compound; symmetry; case; theory; result; observed
orthorhombic Cs2CdSn; Cmcm; -; r²SCAN with spin-orbit coupling; signed inversion gap at the r2SCAN level (positive if normal, negative if inverted) 0.46 eV; -
rhombohedral AlGeSe; R-3m; -; r²SCAN+rVV10; cell volume per atom 24.2 Å3/atom; -
tetragonal La2Cu2In; P4/mbm; element: H; DFT-r2SCAN; average binding energy E_b of the hydrogen filling the structure 0.61 eV; -
Cr3GeN; Pmc21; -; DFT-r2SCAN; "shear modulus 54 GPa; Young's modulus 140 GPa"; -
orthorhombic MoBeB; Pnma; -; DFT-r2SCAN; "density 6.80 g/cc; cohesive energy E_c 5.60 eV atom⁻¹; total DOS at the Fermi energy 0.32 per eV per atom"; -
Ruddlesden-Popper Ba2PbO4; -; -; DFT-r2SCAN; calculated energy band gap 1.75 eV; band gap 1.7 eV (tetragonal, powder)
Cs2MgHgF6; Fm-3m; -; DFT-r2SCAN; E_form -2.85 eV atom⁻¹; -
rhombohedral K2Sr3O4; R-3m; -; DFT-r2SCAN; cell volume per atom 21.7 Å3/atom; -
rhombohedral CrMnGaC; R3m; -; DFT-PBE; net spin moment 0.50 μB/atom; -
tetragonal KPbBrF2; I4mm; -; r²SCAN+rVV10; net spin moment 0.00 μB/atom; -
orthorhombic CrTiOCl7; Imm2; -; DFT-PBE; "density 1.47 g/cc; energy relative to the most stable decomposition products 0 meV per atom; cohesive energy E_c 3.65 eV atom⁻¹"; -
cubic MgRuIrSi; F-43m; -; DFT-r2SCAN; calculated energy band gap 0.00 eV; -
orthorhombic KNaCoO3; Cmcm; -; r²SCAN+U; cell volume per atom 13.7 Å3/atom; -
monoclinic PdSiS3; C2/m; -; optB86b-vdW; "density 3.70 g/cc; energy relative to the most stable decomposition products 11 meV per atom"; -
wurtzite MgS; -; -; r²SCANh; cell volume per atom 22.6 Å3/atom; MgS (Fm-3m): volume 17.61 Å³/atom (diffraction)
orthorhombic RaSiO2S; P2_12_12_1; -; r²SCAN+rVV10; cell volume per atom 21.3 Å3/atom; -